{"compound": "V2PtGa", "space_group": "P4/mmm, tetragonal", "method": "r²SCAN", "volume per atom [Å³/atom]": 13.9}
{"compound": "Cu2CdSiSe4", "space_group": "I-42m", "method": "PBEsol+D3(BJ)", "remark": "doubtful: it includes the strain energy of another functional's geometry", "formation energy [eV per atom]": -0.22}
{"compound": "Mo2Cr3Fe", "space_group": "R-3m, rhombohedral", "system": "[11-20] axis strained uniaxially by -3%", "method": "r²SCAN", "remark": "without LO-TO splitting", "highest Γ-point phonon frequency [cm^-1]": 393}
{"compound": "AlB2", "space_group": "P6/mmm, hexagonal", "method": "GGA-PBEsol", "volume per atom [Å³/atom]": 8.5}
{"compound": "KRhSe2", "space_group": "R-3m, rhombohedral", "method": "PET-OMAD-S (machine-learned potential)", "formation energy [eV per atom]": -0.72}
{"compound": "LuOI", "space_group": "P4/nmm, tetragonal", "method": "BEEF-vdW", "volume per atom [Å³/atom]": 25.0, "expt.": "volume 22.80 Å³/atom (293 K, diffraction)"}
{"compound": "layered perovskite Rb2MgF4", "method": "r²SCAN+D3(BJ)", "volume per atom [Å³/atom]": 15.9}
{"compound": "HfZrRu2Sb2", "space_group": "P-4m2, tetragonal", "method": "HSEsol", "D(E) averaged from about 0.4 eV below to about 0.4 eV above E_F [states/eV per atom]": 0.897, "highest Gamma-point phonon wavenumber of the calculated cell [cm^-1]": 212.6}
{"compound": "Fr2NaGaF6", "space_group": "Fm-3m, cubic", "system": "same cell size and shape as Fr2NaInF6", "method": "LDA+SOC", "frequency of the lowest Γ-point optical mode (negative values denote imaginary frequencies) [cm^-1]": 60.81}
{"compound": "BaSr2Hf3O9", "space_group": "P4/mmm, tetragonal", "method": "LDA", "remark": "doubtful: it includes the strain energy of another functional's geometry", "formation energy [eV per atom]": -3.68}
{"compound": "CdBiS2Br", "space_group": "C2/m, monoclinic", "method": "MS-B86bl", "volume per atom [Å³/atom]": 26.5, "expt.": "volume 24.94 Å³/atom (293 K, diffraction)"}
{"compound": "HfTa3Cr8", "space_group": "P-4m2, tetragonal", "method": "PET-OMat-S (machine-learned potential)", "volume per atom [Å³/atom]": 14.1}
{"compound": "CaAg3Zn2", "space_group": "P6/mmm", "method": "HSE06", "calculated band-gap energy [eV]": 0.00}
{"compound": "Co9Ni2Ir", "space_group": "P-62m, hexagonal", "method": "MACE-MPA-0 (machine-learned potential)", "formation energy [eV per atom]": 0.00}
{"compound": "Mo3Ru", "space_group": "Immm, orthorhombic", "method": "LDA", "remark": "doubtful: it includes the strain energy of another functional's geometry", "formation energy [eV per atom]": 0.15}
{"compound": "CaMo2O4", "space_group": "I41/amd, tetragonal", "system": "[100] axis strained uniaxially by +2.4%", "method": "r²SCAN", "volume per atom [Å³/atom]": 12.1}